Compound, Space group, Functional, Remark, ΔE_f [eV/atom], lab value
Th₃Ge₂, P4/mbm, PET-OMat-S (machine-learned potential), -, -0.7, -
Al₄Sb₃N, P4̄3m, DFT-PBEsol, -, -0.1, -
dinickel germanide, P6₃/mmc, DFT-PBE, -, -0.3, Ni2Ge (Pnma): formation enthalpy = -111 kJ/mol
RuBiO₃, R3c, DFT-PBE, -, -0.9, -
CdZn₃Te₄, P6₃mc, DFT-r2SCAN, doubtful: it includes the strain energy of another functional's geometry, -0.5, -
HZn2AsO5, P-1, DFT-PBEsol, -, -1.4, "HZn2AsO5 (Pnnm): formation enthalpy = -1402 kJ/mol, or -1.614 eV/atom (powder, 298.15 K, acid-solution calorimetry in 5 N HCl)"
MoSiC₂, P6₃mc, optB88-vdW, doubtful: it includes the strain energy of another functional's geometry, 0.3, -
MoVC₂, R3̄m, DFT-PBEsol, -, -0.3, -
chalcopyrite magnesium silicon arsenide, I4̄2d, DFT-PBEsol, -, -0.3, -
PdSe2, Pa-3, DFT-PBEsol, doubtful: it includes the strain energy of another functional's geometry, -0.3, -
GaAlIn₂O₆, Cm, SevenNet-l3i5 (machine-learned potential), -, -2.0, -
Ba₆SiGeO₁₀, I4̄2m, SevenNet-0 (machine-learned potential), -, -2.7, -
MnP-type NiSi, Pnma, vdW-DF-C09, doubtful: it includes the strain energy of another functional's geometry, -0.5, formation enthalpy = -89.6 kJ/mol (298 K)
Al₃ZnC₃, R3m, PET-OMAD-S (machine-learned potential), -, 0.2, -
Hg₂As₃I, C2/c, DFT-PBE, -, -0.1, -
Zn₂AsBr, R3m, PBEsol+D3(BJ), -, -0.2, -